Computed values

Calculations on K2SeBr6 (Fm-3m) (at 3 GPa) with PBEsol yield a calculated minimum direct band gap of 1.781 eV. With PBE, we obtain for Ga7P4Sb3 (Cm) (Cm chemical order, 33% hetero-pairs) a calculated minimum direct band gap of 0.204 eV. Calculations on Pb6SSe2Te3 (C2) with HSE06@PBE yield a calculated minimum direct band gap of 0.907 eV. With PBEsol, we obtain for Ba2O6TiZr (R-3m) (same cell size and shape as Pb2ZrTiO6) a calculated minimum direct band gap of 2.348 eV. With PBE, we obtain for PbS4Si (I-4) (same cell size and shape as GeSiS4) a calculated minimum direct band gap of 0.734 eV. Calculations on AlGaN3Y (Cm) (ε_[100] = -1.5%, uniaxial) with mBJ yield a calculated minimum direct band gap of 3.655 eV. With PBE, we obtain for ordered Ga0.5Al0.5N (P3m1) a calculated minimum direct band gap of 2.696 eV. With GW (G0W0 from PBE), we obtain for OTe2Y2 (P-6m2) a calculated minimum direct band gap of 1.583 eV. Calculations on tetradymite-type Sb2SeTe2 (R-3m) (ε_biax = -0.8% in the (0001) plane) with PBE+D3(BJ)+SOC yield a calculated minimum direct band gap of 0.304 eV. When unstrained Sb2SeTe2 (R-3m) is measured, the band gap is 0.34 eV (296 K, optical transmission). With PBEsol, we obtain for HfO8Si3 (C2) a calculated minimum direct band gap of 5.200 eV. Calculations on lanthanum yttrium oxide (LaYO3) (P3m1) with HSEsol yield a calculated minimum direct band gap of 5.955 eV. Calculations on BaO6SrTiZr (Pmm2) (ε_[001] = -1.6%, uniaxial) with HSE06 yield a calculated minimum direct band gap of 3.889 eV. With LDA, we obtain for AsNaZn (P4/nmm) a calculated minimum direct band gap of 0.567 eV. With HSE06@PBE, we obtain for As2O7W (P21/c) a calculated minimum direct band gap of 4.220 eV. Calculations on Bi2BrClMg4 (P2/m) with PBE+D3 (remark: doubtful: the cells may differ in a second way, such as a distortion that only some of them made, so their differences needn't come from the stated change) yield a calculated minimum direct band gap of 0.610 eV. Calculations on lead hafnate (PbHfO3) (R3m) (under biaxial strain of +2% in the (0001) plane, other dimensions fixed) with HSE06 yield a calculated minimum direct band gap of 4.138 eV. In the lab, unstrained PbHfO3 (perovskite, Pbam) shows a band gap of 3.4 eV (optical measurement). Calculations on Li2TaNbS6 (R3) (+1% biaxial strain in the (0001) plane) with optB86b-vdW yield a calculated minimum direct band gap of 0.972 eV. Calculations on Pb2F2ClBr (P4mm) (+3% uniaxial strain along [100], other dimensions held) with PBE yield a calculated minimum direct band gap of 2.978 eV. With HSE06@PBE, we obtain for BaClP (Cc) a calculated minimum direct band gap of 1.710 eV. With PBEsol, we obtain for Mg3P2 (P-3m1) a calculated minimum direct band gap of 1.765 eV. Experimentally, Mg3P2 (Ia-3) has a band gap of 1.6 eV (approximate value). Calculations on CdHgMg2Te4 (Cm) with PBEsol yield a calculated minimum direct band gap of 1.012 eV. Calculations on a two-dimensional structure of Pt3S2Se6Sn with GFN1-xTB (tight binding) yield a calculated minimum direct band gap of 1.371 eV. Calculations on Cs2TeI6 (Fm-3m) with PBE yield a calculated minimum direct band gap of 1.387 eV. Calculations on defect chalcopyrite cadmium gallium telluride (I-4) with PBEsol0 yield a calculated minimum direct band gap of 2.302 eV.